formula & space group & case & observed & theory & remark & volume per atom [Å³ per atom] \\
\hline
Au$_3$PSSe$_3$ & Cm & - & - & r2SCAN meta-GGA & - & 23.9 \\
PtIr$_2$Cu & P4/mmm & - & - & r2SCAN+rVV10 & - & 13.8 \\
Rb2Na2ZrS3Se & P1 & - & - & MACE-MPA-0 (machine-learned potential) & - & 36.1 \\
KRb3Mg4Bi4 & I4mm & - & - & PBEsol0 & - & 34.3 \\
HfAg$_2$In & Fm-3m & - & - & DFT (PBEsol) & - & 18.6 \\
BaSi$_3$In & Fmm2 & - & - & PET-OMat-S (machine-learned potential) & - & 23.6 \\
ScTiNi4 & F-43m & - & - & HSE03 & - & 12.9 \\
BaCaIn2N2 & Imma & - & - & PET-OMAD-S (machine-learned potential) & - & 20.8 \\
LiScC & F-43m & -2% uniaxial strain along [111] & - & r2SCAN meta-GGA & - & 12.4 \\
FrTl$_2$NbSeS$_3$ & Cm & - & - & DFT (PBEsol) & - & 31.6 \\
Mg3Hf5ZrIn3 & P-1 & - & - & DFT (PBEsol) & - & 20.7 \\
IrAlCu$_2$ & P4mm & - & - & DFT-LDA & - & 12.2 \\
Zr$_2$SSe$_3$ & P1 & - & - & r2SCAN+D3(BJ) & - & 24.9 \\
Sn$_7$Si & P-43m & - & - & DFT (PBEsol) & - & 32.6 \\
BaMgBiF & P4/nmm & - & - & PET-OMAD-S (machine-learned potential) & - & 26.3 \\
Zn$_2$Cd$_2$SSe$_2$Te & Amm2 & - & - & Stillinger-Weber (force field) & - & 25.8 \\
InGa$_3$Te$_3$Se & P3m1 & biaxially strained by -1.5% in the (0001) plane & - & DFT-LDA & - & 28.1 \\
Pb2Sn2SSe3 & Pmm2 & - & - & WC & - & 27.3 \\
FeIr$_3$ & Fmmm & - & - & HSE06 hybrid DFT & doubtful & 13.8 \\
La$_6$BiS$_{12}$ & R-3 & - & - & HSE06 hybrid DFT & - & 27.5 \\
bismuth selenobromide & P6$_3$mc & - & - & r2SCAN+D3(BJ)+SOC & - & 31.7 \\
carbon ditelluride & Pa-3 & at p = 3 GPa & - & rev-vdW-DF2 & - & 29.7 \\
Cd$_2$I$_3$Cl$_3$ & C2 & biaxially strained by +3% in the (001) plane & - & DFT (PBEsol) & doubtful & 43.7 \\
Sr$_2$Bi$_2$O$_2$S$_3$ & C2/m & - & - & r2SCAN meta-GGA & - & 22.9 \\
LaYRu2Si2 & P4mm & - & - & optB86b-vdW & - & 20.1 \\
KZnP & P4/nmm & - & KZnP (P63/mmc): volume = 24.48 Å³/atom (diffraction) & PET-OMat-S (machine-learned potential) & - & 23.1 \\
Sc$_2$LaNi & P4mm & - & - & r2SCAN+rVV10 & - & 23.2 \\
Ca$_3$Ti$_2$O$_7$ & I4/mmm & - & - & HSE06 hybrid DFT & - & 11.9 \\
Ti2TaNbCu8 & C2/m & - & - & PET-OMAD-S (machine-learned potential) & - & 13.0 \\
NbNiGe & P6$_3$mc & - & - & HSE06 hybrid DFT & - & 14.3 \\
ZrMoC & P31m & - & - & PET-OMat-S (machine-learned potential) & - & 14.5 \\
CuGeP$_2$ & I-42d & - & - & DFT (PBEsol) & - & 18.4 \\